Simulation summary

tetragonal Sc₂InAlN₄ in I-4m2, (100) plane strained biaxially by +1.6%, remaining dimensions unchanged by PBE0 → calculated Eg 3.32 eV
monoclinic K₂Na₃Ag₃Se₄ in Cm, under biaxial strain of -1% in the (001) plane by DFT-PBE → electron band mass 0.26 m₀
monoclinic Sb₂GaP₂As in Cm by PBE+D3(BJ) (remark: doubtful: it includes the strain energy of another functional's geometry) → E_f 0.13 eV/atom
trigonal Ba₂SrSi₆N₂O₁₂ in P3 by DFT-r2SCAN → length of lattice vector a 7.493 Å, length of lattice vector c 6.360 Å, ρ_calc 4.031 g/cc, mean distance to the closest neighbouring atom 1.766 Å, minimum distance from Si to its nearest neighbors 1.587 Å, maximum first-shell bond length around silicon 1.734 Å
rhombohedral Ca₃SbPO₈ in R3m by DFT-PBEsol → average volume per atom 13.0 A^3/atom
tetragonal La₂MnFeO₆ in P4/mmm by DFT-PBE → E_f -2.50 eV/atom
tetragonal MgCl₂ in P4₂/mnm, under biaxial strain of +1% in the (001) plane by DFT-PBE (remark: without LO-TO splitting) → highest Γ-point phonon frequency 312 cm^-1
Pb2SnTiS6 in Fm-3m by DFT-r2SCAN → calculated Eg 0.00 eV
cubic perovskite SrFeO₃ in Pm-3m by MS2 (remark: doubtful: the k-mesh, or the interpolation on it, may be too coarse) → magnetic moment 0.69 Bohr magnetons per atom; vs experimental value: saturation moment per atom 0.7 μB (in a saturating field, 4 K, pulsed-field magnetization along [111])
rhombohedral ordered GaP₀.₂₅As₀.₇₅ in R3m by DFT-PBE → calculated Eg 0.41 eV; vs experimental value: GaP0.25As0.75 (alloy, F-43m): band gap 1.72 eV (film, photoluminescence)
orthorhombic CdTe₅ in Pmna, +1% [010] uniaxial strain by PBE+D3(BJ) → maximum first-shell bond length around cadmium 3.089 Å, mean transverse strain ε_trans -0.329 %
MgZnSiGeO6 in R3, +1% uniaxial strain along [0001] by DFT-PBE → mean transverse strain ε_trans -0.142 %
tetragonal Sr₂PbTiO₆ in P4/mmm by DFT-PBEsol → calculated direct band gap 1.671 eV
hexagonal Mn₃Ir in P6₃/mmc, under biaxial strain of +2.4% in the (10-10) plane by WC → density of states within about 0.2 eV of the Fermi energy 1.152 states/eV per atom
tetragonal Fe₂Pt₃Ni₃ in P4mm, under biaxial strain of +1% in the (001) plane by PET-OMat-S (machine-learned potential) → total energy per atom referenced to zero strain 1.895 meV atom⁻¹, average in-plane stress (σxx + σyy)/2 (tensile > 0) 2.224 GPa
tetragonal CoNiSi₄ in P4/mmm, uniaxial ε_[100] = -2.4%, ε⊥ = 0 by GFN1-xTB (tight binding) → total energy per atom referenced to zero strain 4.327 meV atom⁻¹, longitudinal stress in uniaxial tension (+) or compression (−) -4.661 GPa